Calculated properties

At the HSE level, rhombohedral Si2ON2 [R-3m] shows a calculated band gap of 5.51 eV.
At the HSE level, beta-SiB3 shows a ΔH_f of -0.04 eV per atom.
According to r²SCANh, triclinic NaPb14GdTe24 [P1] has a calculated band gap of 1.00 eV.
According to r²SCAN+U, triclinic YBi3O6 [P-1] has a ΔH_f of -1.97 eV per atom.
According to r²SCAN, orthorhombic Co4GeB [Pnma] has a ΔH_f of -0.05 eV per atom.
At the r²SCAN level, orthorhombic Ba2CdHfO5 [Pmma] shows a magnetic moment of 0.00 μB/atom.
According to a Pourbaix diagram (r²SCAN, with tabulated energies of ions and oxides), orthorhombic CaTi2O5 [Pnma] (pH: 7) has an aqueous decomposition free energy ΔG_pbx at 1.23 V and pH 7 of 0.10 eV per atom, a dissolved plus gaseous atom fraction on an O- and H-free basis (pH = 7, E = 1.23 V) of 33 % and a volume ratio of oxygen-containing solid products to the parent phase at pH 7 and 1.23 V of 0.6.
According to derived from HSE06, and from the study of doping limits (r²SCAN+rVV10, against HSE06's band edges), MgAl2Te4 [I-4] has an energy difference between the n-type and p-type doping limits of 1.43 eV.
According to r²SCAN, tetragonal Ca2Ru2Al2B [I4/mmm] has a ΔH_f of -0.49 eV per atom.
At the HSE level, tetragonal Cu2ZnSiSe4 [P-42_1m] shows a calculated band gap of 1.64 eV. In experiments on Cu2ZnSiSe4 (wurtz-stannite, Pmn21), the band gap is 2.2 eV (indirect, E parallel to c, extrapolated to 0 K).
At the r²SCAN level, trigonal Y6Nb3C8 [P-31m] shows a density of 5.92 g cm⁻³, a formation energy ΔE_cp relative to the most competing phases of 82 meV/atom, a cohesive energy E_c of 6.63 eV per atom and a total DOS at the Fermi energy of 0.26 per eV per atom.
According to r²SCAN, the (001) surface of triclinic Li4CaMg2Si2N6 [P-1] has a surface energy per unit area of 1.25 J/m2.